Calculated properties

With GGA-PBEsol, we obtain for hcp Ru (No. 194) (at p = 1.5 GPa) a N(E) within ~0.2 eV of E<sub>F</sub> of 0.758 states/eV per atom, a Fermi-surface average of v<sub>F</sub> of 7.035 10⁵ m/s, a Voigt–Reuss–Hill shear modulus of 217.8 GPa, an isotropic Young's modulus in the Voigt–Reuss–Hill (VRH) scheme of 542.9 GPa, a C<sub>11</sub> of 639.1 GPa and a C<sub>12</sub> of 214.2 GPa. In experiments on Ru (P63/mmc) at ambient pressure, the shear modulus is 172.6 GPa. In experiments on Ru (hcp, P63/mmc) at ambient pressure, the Young's modulus is 414 GPa (293 K, static). In experiments on Ru (hexagonal, P63/mmc) at ambient pressure, the C11 is 576.3 GPa (single crystal, 293 K, ultrasonic) and the C12 is 188 GPa (single crystal, 298 K).

With DFT-LDA, we obtain for TaZrC<sub>2</sub> (No. 123) a N(E) within ~0.2 eV of E<sub>F</sub> of 0.282 states/eV per atom and a Fermi-surface average of v<sub>F</sub> of 7.491 10⁵ m/s.

With PBE+SOC, we obtain for InTi<sub>2</sub>C (No. 194) (at p = 2.5 GPa) a N(E) within ~0.2 eV of E<sub>F</sub> of 0.307 states/eV per atom.

Calculations on Al (No. 141) with PW91 yield a N(E) within ~0.2 eV of E<sub>F</sub> of 0.502 states/eV per atom, a Fermi-surface average of v<sub>F</sub> of 13.60 10⁵ m/s, a directionally averaged bare plasma frequency of 12.32 eV, an intraband plasma frequency ω<sub>p</sub> (E ∥ ab) of 11.91 eV, a ħω_p,c of 13.12 eV and a bulk resistivity × MFP, directional mean of 4.846 10⁻¹⁶ Ω m². In experiments on Al (Fm-3m), the plasma energy is 15.2 eV (from fit of measured dielectric function to free-electron model, optical), the plasma energy is 12.5 eV (Drude fit to optical data), the plasma energy is 15 eV and the product of resistivity and mean free path is 7.6 10⁻¹⁶ Ω m² (single crystal, by Fuchs' model, residual resistivity against thickness).

With GGA-PBE, we obtain for rock-salt YS (No. 225) a N(E) within ~0.2 eV of E<sub>F</sub> of 0.460 states/eV per atom, a Fermi-surface average of v<sub>F</sub> of 8.638 10⁵ m/s, a directionally averaged bare plasma frequency of 6.742 eV and a bulk resistivity × MFP, directional mean of 9.993 10⁻¹⁶ Ω m².

Calculations on MoWN (No. 109) with optB88-vdW yield a N(E) within ~0.2 eV of E<sub>F</sub> of 0.644 states/eV per atom.

Calculations on fluorite-type NbH2 (Fm-3m) with GGA-PBE yield a N(E) within ~0.2 eV of E<sub>F</sub> of 0.333 states/eV per atom and a Fermi-surface average of v<sub>F</sub> of 5.305 10⁵ m/s.

Calculations on HfZr<sub>2</sub>C<sub>3</sub> (No. 164) with r²SCAN yield a N(E) within ~0.2 eV of E<sub>F</sub> of 0.128 states/eV per atom, a directionally averaged bare plasma frequency of 3.368 eV, a ħω_p,c of 3.327 eV, a bulk resistivity × MFP, directional mean of 30.71 10⁻¹⁶ Ω m², a resistivity–mean free path product in the basal plane of 30.35 10⁻¹⁶ Ω m² and a c-axis resistivity scaling figure of merit (ρ<sub>0λ</sub>) of 31.43 10⁻¹⁶ Ω m².

With GGA-PBEsol, we obtain for fcc Ca a N(E) within ~0.2 eV of E<sub>F</sub> of 1.286 states/eV per atom, a Fermi-surface average of v<sub>F</sub> of 3.621 10⁵ m/s, a directionally averaged bare plasma frequency of 4.129 eV and a bulk resistivity × MFP, directional mean of 11.72 10⁻¹⁶ Ω m².

Calculations on rock-salt HfN (No. 225) (at p = 4.5 GPa) with r²SCAN yield a N(E) within ~0.2 eV of E<sub>F</sub> of 0.294 states/eV per atom, a Fermi-surface average of v<sub>F</sub> of 11.22 10⁵ m/s, a directionally averaged bare plasma frequency of 9.454 eV and a bulk resistivity × MFP, directional mean of 6.513 10⁻¹⁶ Ω m². Experiment gives HfN (Fm-3m) a plasma energy of 8.09 eV (film, 295 K, Drude-Lorentz fit to published optical spectra).

With WC, we obtain for fluorite-type ScH2 (Fm-3m) a N(E) within ~0.2 eV of E<sub>F</sub> of 0.235 states/eV per atom and a Fermi-surface average of v<sub>F</sub> of 5.602 10⁵ m/s.

Calculations on Al<sub>3</sub>Cu<sub>2</sub> (No. 164) (ε<sub>biax</sub> = -1% in the (0001) plane) with GGA-PBE yield a N(E) within ~0.2 eV of E<sub>F</sub> of 0.237 states/eV per atom.

With GGA-PBE, we obtain for TaC2 (P6/mmm) (on the lattice of TaB2) a N(E) within ~0.2 eV of E<sub>F</sub> of 0.488 states/eV per atom and a Fermi-surface average of v<sub>F</sub> of 7.832 10⁵ m/s.

With PW91, we obtain for B1 TaC (ε_[001] = +2.4%, uniaxial) a N(E) within ~0.2 eV of E<sub>F</sub> of 0.320 states/eV per atom, a Fermi-surface average of v<sub>F</sub> of 9.441 10⁵ m/s, a directionally averaged bare plasma frequency of 8.167 eV, an intraband plasma frequency ω<sub>p</sub> (E ∥ ab) of 8.229 eV, a ħω_p,c of 8.040 eV and a bulk resistivity × MFP, directional mean of 7.075 10⁻¹⁶ Ω m². As measured, unstrained TaC (Fm-3m) has a plasma energy of 7.9 eV (fit to optical phase data).

With GGA-PBEsol, we obtain for tetragonal LaC2 (I4/mmm) (+2% biaxial strain in the (001) plane, other dimensions held) a N(E) within ~0.2 eV of E<sub>F</sub> of 0.347 states/eV per atom, a Fermi-surface average of v<sub>F</sub> of 7.172 10⁵ m/s, a directionally averaged bare plasma frequency of 5.647 eV, an intraband plasma frequency ω<sub>p</sub> (E ∥ ab) of 5.145 eV, a ħω_p,c of 6.535 eV and a bulk resistivity × MFP, directional mean of 12.42 10⁻¹⁶ Ω m².

With RPBE, we obtain for Al<sub>3</sub>NiCu (No. 156) a N(E) within ~0.2 eV of E<sub>F</sub> of 0.199 states/eV per atom.